C17H20N2O (P1): calculated and measured properties

### Volume
| source | value | notes |
|---|---|---|
| r²SCAN+rVV10 | 8.59 Å³/atom | calculated |
| expt. | 9.03 Å³/atom | 123 K, diffraction |